DFT (PBE) run on GaAl2SbAs2 (space group F222, orthorhombic) (remark: doubtful) finished: ε∞ (isotropic average) = 12.78, static refractive index n(0) averaged over directions = 3.574
DFT (PBE) run on B4P3N (space group P-43m, cubic) (remark: doubtful) finished: ε∞ (isotropic average) = 9.013, static refractive index n(0) averaged over directions = 3.002
DFT (PBE) run on akimotoite (MgSiO3) finished: ε∞ (isotropic average) = 3.152, static refractive index n(0) averaged over directions = 1.776, double refraction (ne − no) = -0.037 [lab value: MgSiO3 (Pbca): electronic permittivity 2.66 (along c, 60 K, polarised infrared reflectance); MgSiO3 (enstatite, Pbca): size of the birefringence 0.009 (single crystal, at 589 nm, natural mineral, gamma minus alpha); MgSiO3 (phase not stated): refractive index 1.65 (at 589 nm)]
DFT (PBEsol) run on ScBiAl2O6 (space group R3, rhombohedral) finished: ε∞ (isotropic average) = 5.341, static refractive index n(0) averaged over directions = 2.311, double refraction (ne − no) = -0.016
DFT (PBEsol) run on Mg2AsI (space group R3m, rhombohedral) (remark: doubtful) finished: ε∞ (isotropic average) = 6.376
DFT (PBEsol) run on NaYSe2 (space group R-3m, rhombohedral) finished: ε∞ (isotropic average) = 6.208, static refractive index n(0) averaged over directions = 2.492, double refraction (ne − no) = -0.351
DFT (PBE) run on ordered Ba0.5Sr0.5TiO3 (space group Fm-3m, cubic) finished: ε∞ (isotropic average) = 6.557, static refractive index n(0) averaged over directions = 2.561, double refraction (ne − no) = 0.000 [lab value: Ba0.5Sr0.5TiO3 (alloy, Pm-3m): electronic permittivity 5.37 (298 K, square of refractive index, film deposited at 0% OMR, refractive index squared); Ba0.5Sr0.5TiO3 (alloy, perovskite, Pm-3m): refractive index 2.19 (film, at 850 nm, average over 800-900 nm, Swanepoel envelope)]
DFT (PBE) run on Na2SeO4 (space group Fddd, orthorhombic) finished: ε∞ (isotropic average) = 2.476, static refractive index n(0) averaged over directions = 1.574 [lab value: refractive index 1.506 (powder, at 589 nm, least principal value, grain immersion)]